Simulation summary

| Compound | Symmetry | Case | experiment | Method | Remark | Result |
|---|---|---|---|---|---|---|
| InSbSTe2 | Pm | 2D sheet, 1-layer | - | r²SCAN+D3(BJ)-ATM+SOC | doubtful: it includes the strain energy of another functional's geometry | formation enthalpy -0.30 eV atom⁻¹ |
| NiC4N6 | P42/mnm | - | NiC4N6 (Pnnm): ordered moment = 2.21 μB (for Ni, neutron powder diffraction) | DFT-PBEsol | - | maximum site-projected spin moment 1.551 μ_B |
| Mg2Sc2Cu | I4/mmm | - | - | PET-OMAD-S (machine-learned potential) | without LO-TO splitting | maximum zone-center phonon frequency (no LO-TO splitting) 254 1/cm |
| Sr3Nb2O7 | I4/mmm | Ta_Nb center, sublattice concentration 1/4 | - | optB86b-vdW | doubtful: it includes the strain energy of another functional's geometry | substitution energy -0.70 eV |
| Ca4Pd2N | I4/mmm | P_N center, sublattice concentration 1/5 | - | r²SCAN+rVV10 | - | substitution energy 1.34 eV |
| Rh2Ni2AsP | P4mm | Bi_As center, sublattice concentration 1/4 | - | MS1 | doubtful: it includes the strain energy of another functional's geometry | substitution energy 2.34 eV |
| Pb7GaSn | P312 | - | - | OFR2 | - | volume 28.6 A^3/atom |
| KNaTeBr6 | P312 | (11-20)-oriented surface, t_film = 7.3 Å | - | DFT-r2SCAN | - | avg. NN distance r_NN 2.774 angstrom; film thickness t from the outermost nuclear positions 7.616 angstrom; minimum atomic pair distance r_min 2.589 angstrom |
| WMo3C4 | Pmn21 | - | - | r²SCAN+SOC | doubtful: it includes the strain energy of another functional's geometry | formation enthalpy -0.21 eV atom⁻¹ |
| W3MoGeSi7 | Imm2 | Nb_W center (next to 1 Ge and 9 Si), sublattice concentration 1/9 | - | DFT-HSE06 | doubtful: it includes the strain energy of another functional's geometry | substitution energy -0.48 eV |
| ordered In0.5Ga0.5O | R-3m | (11-20)-oriented surface, t_film = 7.5 Å | - | DFT (LDA) | doubtful | electron work function 4.56 eV |
| Sc2Pd3Sn2 | R3m | (11-20)-oriented surface, t_film = 9.1 Å | - | DFT (LDA) | - | electron work function 3.89 eV |
| L10 VIr | P4/mmm | As_V center, sublattice concentration 1/16 | - | SG4 | - | density of states within about 0.4 eV of the Fermi energy 0.969 states/eV per atom |
| YCuSb2 | P4/nmm | (100) surface, 8.5 Å film | - | MACE-MPA-0 (machine-learned potential) | - | specific surface energy 0.65 J/m2 |
| hexagonal perovskite barium nickelate | - | Re_Ni center, sublattice concentration 1/6 | - | PBEsol+U | - | total spin magnetic moment of the cell 3 μ_B; maximum site-projected spin moment 1.499 μ_B |
| In2GaAlAs4 | Pm | O_As center (next to 1 Ga and 3 In), sublattice concentration 1/16 | - | DFT-r2SCAN | - | substitution energy -1.08 eV |
| TlCdSbBr6 | P312 | (11-20)-oriented surface, t_film = 10.7 Å | - | DFT-r2SCAN | - | electron affinity 3.85 eV |
| Ba6Au2Al | Fmmm | (1 0 0)-oriented surface, t_film = 5.7 Å | - | DFT (LDA) | - | electron work function 1.20 eV |
| ZrNiGe | Pnma | (1 0 0)-oriented surface, t_film = 13.0 Å | - | GAM | - | electron work function 4.26 eV |
| Hf3Zn3N | Fd-3m | S_N center, sublattice concentration 1/4 | - | MACE-MPA-0 (machine-learned potential) | - | substitution energy 1.51 eV |
| LaTaN2O | Fmm2 | P_N center (6-fold site), sublattice concentration 1/16 | - | DFT-r2SCAN | - | lattice parameter a 7.916 angstrom; unit-cell parameter b 8.382 angstrom; unit-cell edge length c 8.228 angstrom; mean distance between the dopant and its 2 nearest neighbours 2.347 angstrom; relative change in mean atomic volume 3.178 % |
| chalcopyrite copper gallium telluride | - | As_Ga center, sublattice concentration 1/8 | - | optB88-vdW | doubtful: it includes the strain energy of another functional's geometry | substitution energy 1.59 eV |
| SiCl2 | Pnma | neutral Si-on-Cl antisite (site 1 of 2), 24-atom cell | - | r²SCAN+D3(BJ) | - | total spin magnetic moment of the cell 1 μ_B; maximum site-projected spin moment 0.358 μ_B |
| Hf4Mn | I4/m | (1 1 0)-oriented surface, t_film = 10.9 Å | - | DFT (LDA) | - | electron work function 3.88 eV |
| chrome carbide (Cr3C2) | Cmcm | Mn_Cr center (site 1 of 2), sublattice concentration 1/18 | - | r²SCAN+rVV10 | - | density of states within about 0.4 eV of the Fermi energy 0.743 states/eV per atom |
| CoIn2 | I4/mcm | (1 0 1)-oriented surface, t_film = 4.2 Å | - | DFT-PBEsol | - | avg. NN distance r_NN 2.487 angstrom; film thickness t from the outermost nuclear positions 2.448 angstrom; minimum atomic pair distance r_min 2.242 angstrom |
| L12 VIr3 | - | Pt_V center, sublattice concentration 1/8 | - | DFT-PBEsol | - | substitution energy 2.47 eV |
| Sc6BSe5 | C2/m | neutral Se vacancy (site 1 of 3), 36-atom cell, from the pure elements | - | DFT-HSE06 | doubtful: it includes the strain energy of another functional's geometry | formation enthalpy 4.25 eV |
| ordered Hf0.5Zr0.375Ti0.125 | Pmn21 | (1 1 0)-oriented surface, t_film = 10.6 Å | - | DFT-PBEsol | - | electron work function 3.67 eV |
| LaFe4Al8 | I4/mmm | neutral V_Fe center, simulation box of 26 atoms | - | PBEsol+DMFT | - | highest long-lived on-site d-electron moment in the paramagnetic (PM) phase 1.364 μ_B; largest equal-time local magnetic moment of any d shell 2.078 μ_B |
| ordered Ta3W0.5Mo0.5 | I4/mmm | - | - | SOGGA | - | density of states within about 0.2 eV of the Fermi energy 1.100 states/eV per atom |
| NaCuZr2F11 | P-1 | - | - | PBEsol+DMFT | - | highest long-lived on-site d-electron moment in the paramagnetic (PM) phase 0.974 μ_B; largest equal-time local magnetic moment of any d shell 0.990 μ_B |